Computed values

According to r2SCAN+U+rVV10, tetragonal ferrous oxide (FeO) [I4/mmm] has a cell volume per atom of 10 Å³/atom. When FeO (R-3m) is measured, the volume is 10.07 Å³/atom (8 K, diffraction). According to r2SCAN, Hf2Co2SbAs [I-42d] has a ΔEf of -0.7 eV atom⁻¹.